Computed values

formula; space group; case; theory; remark; result; experiment
Ta2ZrC3; P4/nmm; -; BEEF-vdW; -; density of states within about 0.4 eV of the Fermi energy 0.290 states/eV per atom; -
ZrVPb; I4/mmm; -; PBEsol; -; "density of states within about 0.2 eV of the Fermi energy 0.659 states/eV per atom; shear modulus (VRH average) 44.91 GPa; polycrystalline Young's modulus (Hill) 120.4 GPa; elastic constant C11 141.7 GPa; elastic constant C12 108.7 GPa; elastic constant C13 113.3 GPa"; -
diamond (C); -; -1.5% strain along [110], no Poisson relaxation; PBEsol+D3; -; calculated minimum vertical band gap 5.372 eV; unstrained C (diamond, Fd-3m): smallest direct gap 7.12 eV (natural diamond, onset of direct absorption, optical absorption)
chalcopyrite ZnSiSb₂; -; (100) biaxial strain, ε∥ = +1%, ε⊥ = 0; r2SCAN; -; calculated minimum vertical band gap 0.824 eV; -
NiMo₃Se₈; #148; -; r2SCAN; doubtful; "density of states within about 0.4 eV of the Fermi energy 0.233 states/eV per atom; spin polarization around the Fermi energy -74.27 %; maximum local spin moment 1.796 Bohr magnetons"; -
ordered Cs₀.₄Li₀.₆I; #12; pressure: 2 GPa; PBEsol; -; "lattice parameter a 16.05 Å; unit cell dimension b 4.463 Å; c lattice constant 10.21 Å; density 4.620 g/cc; mean nearest-neighbour distance 2.872 Å; minimum first-shell distance around Li 2.644 Å"; Cs0.4Li0.6I (C2/m): a = 16.668, b = 4.721, c = 10.987 Å (on the paper's own axes)
Ba2InAuAs2; P-6m2; on the lattice of Ba2AgAuAs2; r2SCAN+SOC; -; density of states within about 0.2 eV of the Fermi energy 0.577 states/eV per atom; -
CuBiZrS4; Imma; -; HSE06; -; E_form -0.95 eV per atom; -